Simulation summary

Compound & Space group & Method & Remark & Result & experimental value \\
\hline
L21-Ni2TiAl & - & r2SCANh & - & lattice parameter a 5.832 Å & a = 5.87 Å (Cu2AlMn type (L21)) \\
ZnCr2O4 & Fd-3m & rev-vdW-DF2 & - & lattice parameter a 8.329 Å & a = 8.327 Å (spinel, X-ray diffraction) \\
IrSi3 & P63mc & vdW-DF3-opt2 & - & lattice parameter a 4.773 Å; unit-cell edge length c 6.359 Å & a = 4.35, c = 6.63 Å (hexagonal) \\
gamma'-MoC & P63/mmc & DFT (r2SCAN) & - & lattice parameter a 3.025 Å; unit-cell edge length c 10.562 Å & a = 2.932, c = 10.97 Å (γ', TiAs type, 298 K) \\
pyrite-type MnTe2 & - & r2SCAN+D3 & D3 may have made this false & lattice parameter a 6.885 Å & a = 6.95 Å (C2 (pyrite type), diffraction) \\
B2 ScCu & Pm-3m & optB86b-vdW & - & lattice parameter a 3.228 Å & a = 3.256 Å (CsCl type, 298 K) \\
Na2MnGe2Se6 & I4/mcm & vdW-DF2 & - & lattice parameter a 8.080 Å; unit-cell edge length c 19.764 Å & a = 7.772, c = 19.077 Å (153 K, diffraction) \\
phenakite (Be2SiO4) & - & revTPSS & - & lattice parameter a 12.543 Å; unit-cell edge length c 8.273 Å & a = 12.472, c = 8.252 Å (phenacite, 298 K, X-ray diffraction) \\
cesium hafnium fluoride (Cs2HfF6) & P-3m1 & hybrid DFT (HSE06) & - & lattice parameter a 6.475 Å; unit-cell edge length c 5.091 Å & a = 6.39, c = 5 Å (diffraction) \\
D0a NbNi3 & - & vdW-DF3-opt2 & - & lattice parameter a 4.226 Å; lattice parameter b 5.079 Å; unit-cell edge length c 4.523 Å & a = 4.25, b = 5.11, c = 4.54 Å (diffraction, on the paper's own axes) \\
neodymium nickel boride (Nd3Ni13B2) & P6/mmm & B3LYP & - & lattice parameter a 5.060 Å; unit-cell edge length c 11.142 Å & a = 5.005, c = 10.904 Å (hexagonal, X-ray diffraction) \\
PbFeO(BO3) & Pnma & r2SCAN+rVV10 & - & lattice parameter a 6.854 Å; lattice parameter b 5.945 Å; unit-cell edge length c 8.462 Å & a = 6.984, b = 5.974, c = 8.345 Å (diffraction, on the paper's own axes) \\
P2Se5 & P2_1/c & DFT (r2SCAN) & - & lattice parameter a 7.068 Å; lattice parameter b 21.153 Å; unit-cell edge length c 5.972 Å; angle between the a and c axes 114.13 deg & - \\
CuCd(SeO3)2 & P21/c & vdW-DF-cx & - & lattice parameter a 7.540 Å; lattice parameter b 10.417 Å; unit-cell edge length c 7.170 Å; angle between the a and c axes 93.59 deg & - \\
Heusler Mn2VGa & - & SCAN & - & lattice parameter a 6.017 Å & a = 5.905 Å (L21, 298 K) \\
α-Fe2O3 & R-3c & RPBE & - & lattice parameter a 5.067 Å; unit-cell edge length c 14.039 Å & a = 5.035 Å (hematite, powder, natural sample, XRD Rietveld refinement) \\
Hf3Si2 & P4/mbm & RPBE & - & lattice parameter a 7.072 Å; unit-cell edge length c 3.700 Å & a = 7, c = 3.671 Å (U3Si2 type) \\
argutite (GeO2) & - & r2SCAN+rVV10 & - & lattice parameter a 4.397 Å; unit-cell edge length c 2.869 Å & a = 4.39, c = 2.86 Å (rutile) \\
rhombohedral Sb & - & PBE+D3 & - & lattice parameter a 4.322 Å; unit-cell edge length c 11.030 Å & a = 4.307, c = 11.273 Å (trigonal) \\
nickel sulfide (Ni3S4) & Fd-3m & DFT (r2SCAN) & - & lattice parameter a 9.422 Å & a = 9.48 Å \\
B2 IrAl & Pm-3m & DFT (PBEsol) & - & lattice parameter a 2.989 Å & a = 2.988 Å (polycrystal, X-ray diffraction) \\
kesterite-type Cu2ZnGeSe4 & - & BEEF-vdW & - & lattice parameter a 5.726 Å; unit-cell edge length c 11.343 Å & a = 5.607, c = 11.04 Å (powder XRD) \\
AuCu3-type LaPd3 & - & vdW-DF2 & - & lattice parameter a 4.390 Å & a = 4.233 Å (ordered Cu3Au type) \\
C15 HfCo2 & - & LAK & - & lattice parameter a 7.037 Å & a = 6.898 Å (diffraction) \\
orthorhombic CoP & - & rev-vdW-DF2 & - & lattice parameter a 5.057 Å; lattice parameter b 3.263 Å; unit-cell edge length c 5.523 Å & a = 5.076, b = 3.281, c = 5.599 Å (diffraction, on the paper's own axes) \\
rock-salt PbSe & Fm-3m & BLYP & - & lattice parameter a 6.358 Å & a = 6.122 Å (cubic) \\
chalcopyrite ZnSnAs2 & - & rev-vdW-DF2 & - & lattice parameter a 5.899 Å; unit-cell edge length c 11.855 Å & a = 5.851, c = 11.703 Å (experimental value quoted from earlier work) \\
RbClO3 & R3m & r2SCAN+D3 & - & lattice parameter a 6.041 Å; unit-cell edge length c 7.986 Å & a = 6.089, c = 8.174 Å \\
InTe & Fm-3m & B3LYP & - & lattice parameter a 6.390 Å & a = 6.154 Å \\
CdI2-type FeI2 & - & DFT (PBE) & - & lattice parameter a 4.021 Å; unit-cell edge length c 7.575 Å & a = 4.04, c = 6.74 Å (CdI2 type) \\
Pb7O4(BO3)Br3 & C2/c & DFT (PBE) & it relaxed far from the starting structure & lattice parameter a 16.920 Å; lattice parameter b 9.055 Å; unit-cell edge length c 22.032 Å & - \\
D03 Fe3Ga & - & vdW-DF-cx & - & lattice parameter a 5.681 Å & a = 5.812 Å \\